Rb<sub>2</sub>NaBi (P6<sub>3</sub>/mmc, #194) by r²SCAN+rVV10 -> mean atomic volume 42.5 Å3/atom
ScTe (P6<sub>3</sub>/mmc, #194) by r²SCAN+rVV10 -> mean atomic volume 25.1 Å3/atom
CrHg<sub>8</sub>P<sub>15</sub> (P3m1, #156) by DFT-r2SCAN -> mean atomic volume 22.6 Å3/atom
MnUO<sub>4</sub> (Cmmm, #65) by DFT-r2SCAN -> mean atomic volume 12.9 Å3/atom [measured: MnUO4 (Imma): volume = 13.06 Å³/atom (diffraction)]
Li<sub>4</sub>GaAl<sub>3</sub>O<sub>8</sub> (C2, #5) by DFT-r2SCAN -> mean atomic volume 10.6 Å3/atom
TiSnF<sub>6</sub> (P2<sub>1</sub>3, #198) by DFT-r2SCAN -> mean atomic volume 16.2 Å3/atom
CaTiTeO<sub>6</sub> (P2<sub>1</sub>/c, #14) by DFT-r2SCAN -> mean atomic volume 12.1 Å3/atom
Na20Ag3InGe8Se28 (P1) by HSEsol -> mean atomic volume 25.4 Å3/atom
ReAl<sub>2</sub> (I4/mmm, #139) by DFT-r2SCAN -> mean atomic volume 14.4 Å3/atom
TlGaO<sub>2</sub>(OH)<sub>2</sub> (Pnma, #62) by HSE06+D3 -> mean atomic volume 9.5 Å3/atom
B2TeF6 (P41) by r²SCAN+rVV10 -> mean atomic volume 17.0 Å3/atom
In<sub>9</sub>Sn<sub>7</sub>PTe<sub>15</sub> (R-3m, #166) by r²SCAN+rVV10 -> mean atomic volume 29.9 Å3/atom
Cu<sub>3</sub>Ir<sub>4</sub>O<sub>12</sub> (Im-3, #204) by DFT-r2SCAN -> mean atomic volume 10.5 Å3/atom
CsRb<sub>2</sub>Bi<sub>2</sub>Nb<sub>3</sub>O<sub>12</sub> (R32, #155) by DFT-r2SCAN -> mean atomic volume 19.9 Å3/atom
Ca<sub>2</sub>Pr<sub>6</sub>O<sub>7</sub>Br<sub>8</sub> (Pmm2, #25), treated as non-magnetic by r²SCAN+rVV10 -> mean atomic volume 21.4 Å3/atom
Zn<sub>2</sub>GaPN<sub>4</sub> (P2<sub>1</sub>, #4) by DFT-r2SCAN -> mean atomic volume 10.7 Å3/atom
LiAgAu<sub>2</sub>Ti<sub>2</sub>O<sub>6</sub> (Ama2, #40) by DFT-r2SCAN -> mean atomic volume 12.2 Å3/atom
Cs<sub>2</sub>CaGeTe<sub>2</sub>Se<sub>2</sub> (Fmm2, #42) by HSE06+D3 -> mean atomic volume 34.3 Å3/atom
YUO<sub>4</sub> (I4<sub>1</sub>/amd, #141) by DFT-r2SCAN -> mean atomic volume 12.6 Å3/atom
W26Cu (Im-3m), no spin by DFT-r2SCAN -> mean atomic volume 15.8 Å3/atom
Cr3Ti2WO16 (P21/m) by r²SCAN+rVV10 -> mean atomic volume 13.4 Å3/atom
SrHg<sub>2</sub>In (Fm-3m, #225) by r²SCAN+rVV10 -> mean atomic volume 25.9 Å3/atom
Li<sub>2</sub>Zn<sub>5</sub>TiS<sub>8</sub> (P-4, #81) by DFT-r2SCAN -> mean atomic volume 20.0 Å3/atom
PdGe (Cmcm) by DFT-r2SCAN -> mean atomic volume 16.1 Å3/atom [measured: PdGe (Pnma): volume = 15.75 Å³/atom (diffraction)]
IrCu (R-3m, #166) by DFT-r2SCAN -> mean atomic volume 13.1 Å3/atom
LiNi<sub>3</sub>Sn<sub>2</sub> (Pnnm, #58) by DFT-r2SCAN -> mean atomic volume 14.2 Å3/atom
Cu<sub>13</sub>Be<sub>3</sub>Ge<sub>2</sub> (P-6m2, #187) by DFT-r2SCAN -> mean atomic volume 11.3 Å3/atom
Ba<sub>2</sub>Cu<sub>5</sub>Si<sub>2</sub> (C2/m, #12) by DFT-r2SCAN -> mean atomic volume 21.5 Å3/atom
LuIn<sub>3</sub>O<sub>6</sub> (P-3, #147) by DFT-r2SCAN -> mean atomic volume 13.0 Å3/atom
Ag<sub>2</sub>Ge<sub>13</sub>O<sub>24</sub> (P2<sub>1</sub>/c, #14) by DFT-r2SCAN -> mean atomic volume 10.4 Å3/atom
AlSb<sub>2</sub> (Cmc2<sub>1</sub>, #36) by r²SCAN+rVV10 -> mean atomic volume 31.8 Å3/atom
Ca2N (Fd-3m) by r²SCAN+rVV10 -> mean atomic volume 22.8 Å3/atom [measured: Ca2N (R-3m): volume = 24.02 Å³/atom (298 K, diffraction)]